Calculated properties

Crystal & Space group & Case & expt. & Functional & Remark & Result \\
\hline
Fe$_{3}$RhN & Pm$\bar{3}$m & biaxially strained by +0.8% in the (111) plane & - & r²SCAN & doubtful & energy relative to the unstrained cell -0.315 meV/atom; mean in-plane stress, positive in tension -0.700 GPa \\
TiC$_{3}$O$_{8}$ & C2 & - & - & r²SCAN & - & formation energy -1.48 eV per atom \\
Ni$_{2}$CoPd & P4/mmm & - & - & EAM (force field) & - & elastic constant C44 83.62 GPa \\
VPd$_{3}$ & I4/mmm & using the MnPd$_{3}$ cell parameters & - & WC & - & net magnetic moment 0.25 μB per atom \\
AgInTe2 & R3m & +0.8% biaxial strain in the (11-20) plane & - & PBE & - & density of states within about 0.2 eV of the Fermi level 0.205 states/eV per atom; mean Fermi velocity 3.212 10⁵ m/s; energy relative to the unstrained cell 0.556 meV/atom; mean in-plane stress, positive in tension 0.354 GPa \\
TiMoSeS & P3m1 & uniaxial [11$\bar{2}$0] strain of -1.5% & - & PBEsol & - & mean transverse strain 0.417 % \\
Ni$_{2}$AgSn & Fm$\bar{3}$m & - & - & r²SCAN & - & elastic constant C44 77.01 GPa; Poisson's ratio (Hill average) 0.391 \\
CoPtAl$_{2}$ & Fm$\bar{3}$m & - & - & PBE & - & formation energy -0.76 eV per atom \\
Mg$_{2}$Zn$_{3}$O$_{5}$ & Cm & - & - & LDA & - & formation energy -2.22 eV per atom \\
Fe$_{2}$Pt$_{2}$PdNi$_{3}$ & Pmm2 & uniaxial [001] strain of -4.5% & - & PBEsol & - & density of states within about 0.2 eV of the Fermi level 0.891 states/eV per atom; spin polarisation near the Fermi level -57.52 %; largest spin moment on one atom 3.038 μB; energy relative to the unstrained cell 14.01 meV/atom; uniaxial stress, positive in tension -7.395 GPa \\
NaFeSn$_{2}$O$_{6}$ & C2/c & AFM, alternating (001) planes & - & PBEsol & - & net magnetic moment 0.00 μB per atom \\
Ac$_{3}$Ge & P6$_{3}$/mmc & using the Ac$_{3}$Si cell parameters & - & AM05 & doubtful & density of states within about 0.2 eV of the Fermi level 1.073 states/eV per atom \\
CdCl$_{2}$ & R$\bar{3}$m & - & formation enthalpy -93.24 kcal/mol, or -1.348 eV/atom & r2SCAN+rVV10 & - & formation energy -1.40 eV per atom \\
HfZrO4 & P-4m2 & +2% uniaxial strain along [001] & - & r²SCAN & - & hole mass (harmonic mean over directions) 1.331 m_e \\
In$_{3}$Sn & Cmmm & biaxially strained by -0.75% in the (010) plane & - & PBE & - & volume 27.4 Å³ per atom \\
MgGeO$_{2}$ & P4mm & - & - & LDA & - & volume 14.3 Å³ per atom \\
NiAs-type PtSn & - & uniaxial strain ∥ [11$\bar{2}$0]: -3%, transverse dimensions constant & unstrained PtSn (B8_1, P63/mmc): band gap 0 eV (a metal, no gap) & PBEsol & - & calculated band gap 0.00 eV \\
InAl$_{2}$Sb$_{3}$ & Cm & - & - & PBE & - & calculated smallest direct gap 0.688 eV \\
TaTiN & P4/nmm & - & - & PBE & - & density 10.54 g/cm³; mean distance to the nearest neighbour 2.218 Å; lattice constant a 3.078 Å; lattice constant c 8.075 Å; mean distance from the Ti site to its first shell of neighbours 2.252 Å \\
beta′-AuZn & - & strained +3% in shear between [001] and [110] & - & AM05 & - & density of states within about 0.2 eV of the Fermi level 0.242 states/eV per atom; mean Fermi velocity 14.98 10⁵ m/s \\
rutile TiO2 & P42/mnm & - & smallest direct gap 3.2 eV (rutile) & r2SCAN0 & - & calculated smallest direct gap 4.382 eV \\
LaRu$_{4}$P$_{12}$ & Im$\bar{3}$ & biaxially strained by -1.6% in the (111) plane & - & r²SCAN & - & density of states within about 0.4 eV of the Fermi level 0.193 states/eV per atom; energy relative to the unstrained cell 9.374 meV/atom; mean in-plane stress, positive in tension -6.152 GPa \\
IrRhAl$_{2}$ & P4/mmm & - & - & vdW-DF & doubtful: it includes the strain energy of another functional's geometry & formation energy -0.98 eV per atom \\
MgCuCl$_{4}$ & - & atomically thin sheet & - & PBEsol & - & work function 6.49 eV \\
Ga$_{2}$AlP$_{3}$ & C222$_{1}$ & - & - & MACE-MPA-0 (machine-learned potential) & - & energy relative to the C222 order 0.336 meV/atom \\
Hf3N2 & R3m & -0.75% biaxial strain in the (0001) plane & - & MACE-MPA-0 (machine-learned potential) & - & volume 13.7 Å³ per atom \\
VW$_{3}$S$_{4}$Se$_{4}$ & P3m1 & - & - & PBE & - & density of states within about 0.4 eV of the Fermi level 0.164 states/eV per atom; spin polarisation near the Fermi level -18.87 %; largest spin moment on one atom 0.653 μB \\
CsRbIn$_{2}$BrCl$_{5}$ & Imm2 & - & - & PET-OMat-S+D3(BJ) (machine-learned potential) & - & lowest optical phonon at the zone centre (negative if imaginary) -33.03 cm⁻¹ \\
ScAuGe & P6$_{3}$mc & at 15 GPa & - & r²SCAN & doubtful & density of states within about 0.2 eV of the Fermi level 0.152 states/eV per atom \\
wurtzite BP & - & - & BP (F-43m): volume 11.68 Å³/atom (diffraction) & rev-vdW-DF2 & - & volume 11.7 Å³ per atom \\
SnGe$_{3}$Se$_{4}$ & Pm & - & - & LDA & - & mean electron effective mass 0.21 electron masses \\
zinc-blende AlAs & F-43m & +0.8% biaxial strain in the (110) plane & - & CHGNet 0.3.0 (machine-learned potential) & - & energy relative to the unstrained cell 0.450 meV/atom; mean in-plane stress, positive in tension 0.354 GPa \\